## Pr2Y4O9 (Cm)
DFT-r2SCAN results
mean atomic volume: 15 Å³/atom

## MnNi3CuGa (C2)
DFT-r2SCAN results
mean atomic volume: 12 Å³/atom

## PdK2Br2Cl2 (C2)
DFT-r2SCAN results
mean atomic volume: 31 Å³/atom

## LaHBr2 (P6_3/mmc)
r²SCAN+rVV10 results
mean atomic volume: 25 Å³/atom

## Bi5Sr2O8Cl3 (P4mm)
r²SCAN+rVV10 results
mean atomic volume: 18 Å³/atom

## potassium tetrachloromanganate(II) (I-42m)
r²SCAN+U results
mean atomic volume: 41 Å³/atom

## Ni3Mn2TiSb3 (Imm2)
DFT-r2SCAN results
mean atomic volume: 17 Å³/atom

## ZnCuAs (P4/nmm)
DFT-PBE results
mean atomic volume: 16 Å³/atom

## CaLiN (Pnma)
r²SCAN+rVV10 results
mean atomic volume: 14 Å³/atom

## Zr2BS MAX phase
DFT-r2SCAN results
mean atomic volume: 17 Å³/atom

## U4FeSi3 (I4/mcm)
DFT-r2SCAN results
mean atomic volume: 19 Å³/atom

## Hg3Te2Cl2 (I213)
r²SCAN+rVV10 results
mean atomic volume: 29 Å³/atom
measured: volume 29.01 Å³/atom (diffraction)

## CaRb4Cl6 (R-3c)
r²SCAN+rVV10 results
mean atomic volume: 32 Å³/atom

## NaCo2ScO6 (Pmc21)
DFT-r2SCAN results
mean atomic volume: 9 Å³/atom

## tantalum borate (I4_1/a)
DFT-r2SCAN results
mean atomic volume: 8 Å³/atom
measured: TaBO4 (I41/amd): volume 8.82 Å³/atom (diffraction)

## LiPbIrF6 (R3)
DFT-r2SCAN results
mean atomic volume: 14 Å³/atom

## Mg2Ni3Si-type GaRh3Gd2
DFT-r2SCAN results
mean atomic volume: 18 Å³/atom

## AuZrHf2 (P4_2/mmc)
DFT-r2SCAN results
mean atomic volume: 20 Å³/atom

## WLi3O3F3 (C2/m)
r²SCAN+rVV10 results
mean atomic volume: 10 Å³/atom

## arsenic(III) oxide (Fdd2)
r²SCAN+D4 results
mean atomic volume: 17 Å³/atom
measured: As2O3 (P21/c): volume 16.25 Å³/atom (100 K, diffraction)

## GdBaNaTe3 (Cmcm)
DFT-PBE results
mean atomic volume: 35 Å³/atom

## Cr5Li3Te8 (P-3m1)
DFT-PBE results
mean atomic volume: 23 Å³/atom

## lithium niobate-type magnesium titanate
r²SCAN+rVV10 results
mean atomic volume: 10 Å³/atom
measured: MgTiO3 (R-3): volume 10.26 Å³/atom (diffraction)

## scheelite-type BaWO4 (I41/a)
DFT-HSE06 results
mean atomic volume: 17 Å³/atom

## V2Cr3Li3S8 (P-3m1)
DFT-r2SCAN results
mean atomic volume: 16 Å³/atom

## AgCs2BSe4 (Pc)
r²SCAN+rVV10 results
mean atomic volume: 31 Å³/atom

## Al5Sc2Y3B20 (Cmmm)
DFT-r2SCAN results
mean atomic volume: 10 Å³/atom

## TcNb4Si3 (I4/mcm)
DFT-r2SCAN results
mean atomic volume: 15 Å³/atom

## CuAgCs2F6 (I4/mmm)
DFT-r2SCAN results
mean atomic volume: 16 Å³/atom

## vacancy-ordered double perovskite rubidium hexachloropalladate
HSEsol results
mean atomic volume: 27 Å³/atom
measured: volume 27.69 Å³/atom (diffraction)

## antifluorite K2ReBr6 (Fm-3m)
r²SCAN+rVV10 results
mean atomic volume: 30 Å³/atom
measured: volume 31.65 Å³/atom (diffraction)

## RbAs4O6I (P6/mmm)
r²SCAN+rVV10 results
mean atomic volume: 19 Å³/atom